DFT results

[DFT (PBEsol)] beta-platinum dioxide, uniaxial strain ∥ [001]: -4.5%, transverse dimensions constant (remark: without LO-TO splitting): top optical phonon = 739 cm-1; vs measured: unstrained PtO2 (α, P-3m1): highest zone-centre phonon = 560 cm⁻¹ (Eg, highest of Raman-active modes only, Raman scattering)
[SevenNet-0 (machine-learned potential)] cubic TiIr₃ (Pm3̄m), at the lattice parameters of TiNi₃ (remark: without LO-TO splitting): top optical phonon = 314 cm-1
[DFT (PBEsol)] trigonal NbTi₅C₆ (P3̄m1), -1.5% axial strain in the [0001] direction (remark: without LO-TO splitting): top optical phonon = 733 cm-1
[DFT (PBEsol)] rhombohedral Zr₂BiSb (R3m), -0.75% axial strain in the [0001] direction (remark: without LO-TO splitting): top optical phonon = 221 cm-1
[PET-OMat-S (machine-learned potential)] cubic Sr₂BiTaO₆ (Fm3̄m) (remark: without LO-TO splitting): top optical phonon = 813 cm-1
[DFT (PBEsol)] tetragonal KAgBr₂ (P4/nmm) (remark: without LO-TO splitting): top optical phonon = 174 cm-1
[r2SCAN meta-GGA] rock-salt gallium telluride, uniaxial strain ∥ [111]: -3%, transverse dimensions constant (remark: without LO-TO splitting): top optical phonon = 91 cm-1; vs measured: unstrained GaTe (C2/m): highest zone-centre phonon = 284 cm⁻¹ (Raman scattering)
[DFT (PBEsol)] orthorhombic Na₄CuNCl₂ (Immm) (remark: without LO-TO splitting): top optical phonon = 725 cm-1
[SevenNet-0 (machine-learned potential)] open-framework silicon (Si24), +1% biaxial strain in (010), no Poisson relaxation (remark: without LO-TO splitting): top optical phonon = 417 cm-1; vs measured: unstrained Si (diamond cubic, Fd-3m): highest zone-centre phonon = 520 cm⁻¹ (single crystal, micro-Raman)
[Stillinger-Weber (force field)] CdHgZn5Se7 (R3m) (remark: without LO-TO splitting): top optical phonon = 328 cm-1
[PET-OMat-S (machine-learned potential)] rhombohedral B₅N₂P₂As (R3m) (remark: without LO-TO splitting): top optical phonon = 969 cm-1
[r2SCAN meta-GGA] tetragonal NbRh₃Al₂ (P4/mmm) (remark: without LO-TO splitting): top optical phonon = 375 cm-1
[optPBE-vdW] BaRhPO6 (P312) (remark: without LO-TO splitting): top optical phonon = 708 cm-1
[PET-MAD-S 1.6 (machine-learned potential)] tetragonal Zr₂LiAu (P4/mmm) (remark: doubtful: it relaxed to a cell whose proportions differ from the given one's by over 8%; without LO-TO splitting): top optical phonon = 418 cm-1
[PET-OMat-S (machine-learned potential)] hexagonal Ru₃Zn (P6̄m2), ε_biax = +2% in the (101̄0) plane (remark: without LO-TO splitting): top optical phonon = 266 cm-1
[DFT (PBEsol)] orthorhombic Ti₂NbGe₂Si₄ (C222) (remark: without LO-TO splitting): top optical phonon = 399 cm-1
[r²SCAN+D3(BJ)] monoclinic ScSBr (C2/m) (remark: without LO-TO splitting): top optical phonon = 341 cm-1
[SevenNet-l3i5 (machine-learned potential)] tetragonal AgScPbO₄ (I4̄) (remark: without LO-TO splitting): top optical phonon = 635 cm-1
[HSE06 hybrid DFT] rhombohedral La₂ScInO₆ (R3̄) (remark: without LO-TO splitting): top optical phonon = 680 cm-1
[PET-OMat-S (machine-learned potential)] orthorhombic CoNiB₂ (Pmn2₁) (remark: without LO-TO splitting): top optical phonon = 723 cm-1
[r2SCAN meta-GGA] monoclinic Cu₂HgSnSTe₃ (Cm) (remark: without LO-TO splitting): top optical phonon = 289 cm-1
[DFT (PBEsol)] trigonal Pd₂In₂Sn (P3̄m1) (remark: without LO-TO splitting): top optical phonon = 182 cm-1
[r2SCAN meta-GGA] trigonal MgTlBiCl₆ (P312), ε_biax = +2.4% in the (112̄0) plane (remark: without LO-TO splitting): top optical phonon = 270 cm-1
[DFT (PBEsol)] hexagonal LaPt₃Al₂ (P6/mmm), shear strain of +2.25% between the [0001] and [112̄0] directions (remark: without LO-TO splitting): top optical phonon = 378 cm-1